Calculated properties

When rock-salt strontium oxide (Fm-3m) is calculated with SevenNet-0 (machine-learned potential), the cell volume per atom is 17.7 Å3/atom. When it is measured, the volume is 14.99 Å³/atom (diffraction).

When the (110) surface plane of sphalerite-type cadmium telluride (4.7 Å film) is calculated with PET-OMat-S+D3(BJ) (machine-learned potential), the E_surf is 0.32 J m-2.